Sc3GaAl2N6 [Amm2], (100) biaxial strain, ε = +1.2% by DFT (LDA) => theoretical E_gap 1.50 eV
MgO [P4/mmm] by hybrid DFT (HSE06) => theoretical E_gap 3.32 eV; vs experiment: MgO (Fm-3m): band gap 7.77 eV
NaAgCl2 [R-3m] by PET-OMat-S (machine-learned potential) => mean atomic volume 22.6 Å³ per atom
MnCuPtGa [F-43m] by PET-OMat-S (machine-learned potential) (remark: without LO-TO splitting) => highest phonon wavenumber at q = 0 (without LO–TO splitting) 206 cm⁻¹
ZnSiN2 [R3m] by DFT (r2SCAN) => theoretical direct gap E_g,dir 1.157 eV
MnS [Cmc21] by DFT-PBE (remark: doubtful: it includes the strain energy of another functional's geometry) => enthalpy of formation -0.60 eV per atom; vs experiment: MnS (Fm-3m): formation enthalpy -213.4 kJ/mol, or -1.106 eV/atom (298 K, Mills's evaluation of mainly calorimetric measurements)
Ga3Al3As5Sb [P3m1] by DFT (LDA) => G_Hill 40.55 GPa, modulus of elasticity (Hill average) 101.8 GPa, C11 130.0 GPa, C12 45.10 GPa, C13 33.63 GPa, C33 140.0 GPa
InAl6 [C2/m] by PET-OMat-S (machine-learned potential) => compression modulus 57 GPa
GeBi4Te7 [P-3m1] by optB88-vdW => mean atomic volume 34.3 Å³ per atom
HoV2Fe10 [Immm] by DFT-PBE => enthalpy of formation -0.08 eV per atom
TaRu3 [Pm-3m] by DFT-PBE => enthalpy of formation -0.18 eV per atom
HfZnO3 [R32] by DFT-PBEsol => lattice parameter along the a axis 5.256 Å, cell parameter along the c axis 14.52 Å, mass density 8.369 g/cc, average nearest-neighbour interatomic distance 2.025 Å, minimum first-shell distance around Hf 2.030 Å, distance from Hf to its farthest first-shell neighbor 2.159 Å
SnSiO4 [P21] by DFT-PBEsol (remark: doubtful: it includes the strain energy of another functional's geometry) => enthalpy of formation -2.06 eV per atom
RhCo2Pt3 [P4/mmm], -0.5% strain applied along the [100] axis by MACE-MPA-0 (machine-learned potential) => strain energy E_s 0.341 meV per atom, axial stress under uniaxial loading (tensile positive) -1.572 GPa
Hf2Zr3O10 [I4/mmm], (001) biaxial strain, ε = +1% by DFT (r2SCAN) => theoretical direct gap E_g,dir 3.798 eV
Ti2NbVO8 [Cmm2], +2.4% strain applied along the [010] axis by DFT-PBE => distance from O to its farthest first-shell neighbor 2.129 Å, mean transverse strain ε_trans -0.232 %